formula; symmetry; theory; remark; theoretical band gap [eV]; measured
Ba2PrNbO6; P21/c; r²SCANh; 4f levels left out; 4.39; -
LiBS2 (lithium metathioborate); No. 33; HSE06; -; 4.39; -
CsMgPO4 (caesium magnesium phosphate); No. 147; r²SCAN; -; 5.63; -
KNiBr3; No. 140; r²SCAN+rVV10; -; 1.55; -
LiBaYSe3; No. 11; G0W0 with spin-orbit coupling; -; 2.84; -
Te6BrCl2; Cm; DD-r²SCANH with spin-orbit coupling; -; 1.01; -
NaCoNiAs2; No. 119; r²SCAN; -; 0.00; -
RaSr2Cl6; No. 71; HSE06; -; 6.53; -
LiBH4 (lithium tetrahydridoborate); No. 31; DD-RSH-CAM; -; 9.52; -
RbGeH3 (rubidium germyl); No. 11; DD-RSH-CAM with spin-orbit coupling; -; 4.28; -
Mn6Cr2O9; No. 148; r²SCAN+U; -; 2.22; -
InVMoO7; No. 160; HSE06; -; 4.66; -
LiPbCu2F7; No. 9; HSE06; -; 4.44; -
Li5In2Al3S10; No. 21; r²SCAN+rVV10; -; 3.31; -
NaSnAs; No. 186; r²SCAN; -; 0.50; band gap 0.65 eV (powder, diffuse reflectance)
RaNbO3; No. 194; r²SCAN; -; 0.23; -
YAlTe3; R3m; rev-vdW-DF2; -; 0.54; -
Li4BeZnGe2; R3m; r²SCAN; -; 0.31; -
Ca2CdSb2; No. 62; HSE06; -; 0.79; -
K4Hf5O12; No. 164; HSE06; -; 4.79; -
LiTaF6; R-3; HSE06; -; 8.66; -
PbSbO2Br; No. 63; r²SCANh; -; 2.93; PbSbO2Br (alloy, I4/mmm): band gap 2.67 eV (UV/Vis diffuse reflectance)
CuZrTi2S6; No. 148; r²SCAN; -; 0.00; -
Li2Ti2WOF14; No. 5; r²SCAN+rVV10; -; 4.40; -